Calculated properties

GdVO4 in I41/a, #88; GGA-PBEsol; magnetic moment: 1.2 μB per atom
Ba2CrSbO6 in Fm-3m, #225; GGA-PBEsol; magnetic moment: 0.3 μB per atom
Ni2TaPO7 in Cm, #8; GGA-PBEsol (remark: not the ground state); magnetic moment: 0.4 μB per atom
TaVPt6 in Cmmm; r2SCAN+D3(BJ); magnetic moment: 0.2 μB per atom
HfRuFe4 in F-43m, #216; WC; magnetic moment: 1.7 μB per atom
MnRhCoSi in F-43m, #216; GGA-PBEsol; magnetic moment: 1.2 μB per atom
ErCoZn in Imma, #74; HSE; magnetic moment: 1.6 μB per atom
SrRuO3 in I4/mcm, +2% uniaxial strain along [001]; LDA; magnetic moment: 0.3 μB per atom [measured: unstrained SrRuO3 (orthorhombic): saturation moment per atom 0.28 μB (low temperature)]
CrGaNbVO8 in Cm, #8; PBEsol+SOC; magnetic moment: 0.2 μB per atom
Ir2NiAg2 in R-3m, #166; optPBE-vdW; magnetic moment: 0.0 μB per atom
Cs2CuPbF6 in Fm-3m, #225, constrained to the Cs2AgPbF6 lattice; GGA-PBEsol; magnetic moment: 0.1 μB per atom
Fe2C in I4/mcm, #140; HSE; magnetic moment: 2.0 μB per atom [measured: Fe2C (χ, C2/c): saturation moment per atom 1.17 μB]
vacancy-ordered double perovskite Cs2RuBr6; LAK; magnetic moment: 0.2 μB per atom
ZrMoSe2Te2 in P2/m, #10; M06-SX; magnetic moment: 0.3 μB per atom
ZrVNi2Ge4 in P4mm, #99; r2SCAN+rVV10; magnetic moment: 0.2 μB per atom
full-Heusler MnCo2Sn; OFR2; magnetic moment: 1.3 μB per atom [measured: saturation moment per atom 1.24 μB (low temperature compared to Tc, SQUID magnetometry)]
Co4Al3Si in Im-3m; PBEsol+SOC; magnetic moment: 0.2 μB per atom
PtNO2F6 in Cmmm, #65, at a pressure of 1.5 GPa; optPBE-vdW; magnetic moment: 0.1 μB per atom
Cr3WSb8 in P422, -3.6% biaxial strain in the (110) plane, other dimensions held; GGA-PBEsol; magnetic moment: 0.4 μB per atom
Sc2TiIn3 in P4/mmm, #123; GGA-PBEsol (remark: doubtful: two programs disagree under PBEsol); magnetic moment: 0.1 μB per atom
RuAg3 in P-6m2, #187, constrained to the RuRh3 lattice; HISS (remark: doubtful); magnetic moment: 0.3 μB per atom
quaternary Heusler MnCoNiSn in F-43m, +1% biaxial strain in the (001) plane, other dimensions held; LDA; magnetic moment: 1.2 μB per atom [measured: unstrained MnCoNiSn (F-43m): saturation moment per atom 1.2 μB (5 K, magnetisation isotherm to 50 kOe)]
L10-ordered IrMn, shear strain of +1.8% between the [110] and [001] directions; GGA-PBEsol; magnetic moment: 0.0 μB per atom
GdGaO3 in C2/m; HSE; magnetic moment: 1.4 μB per atom
Al3VO4Cl4 in Fmm2, #42; r2SCAN+SOC; magnetic moment: 0.2 μB per atom
TiAlO3 in R-3, #148, (0001)-plane biaxial strain: +0.5%; GAM; magnetic moment: 0.2 μB per atom
cubic LaFeO3 in Pm-3m, #221; r2SCAN+SOC; magnetic moment: 0.8 μB per atom [measured: LaFeO3 (orthorhombic perovskite, Pnma): saturation moment per atom 0.0088 μB (single crystal, in a saturating field, weak ferromagnetic moment of canted antiferromagnet, bulk)]
LiFe2Si in Fm-3m, #225; PBEsol+SOC; magnetic moment: 0.6 μB per atom
stannite-type CuMn2InSe4 in I-42m, #121, (001)-plane biaxial strain: -0.75%; r2SCAN+rVV10; magnetic moment: 0.0 μB per atom
BaNi3Ag2 in P6/mmm, #191, constrained to the BaPt3Ag2 lattice; HSE; magnetic moment: 0.3 μB per atom
CoO in Cmc21, #36; OFR2; magnetic moment: 0.0 μB per atom
Ti2AuAg3 in P4mm, #99; AM05; magnetic moment: 0.1 μB per atom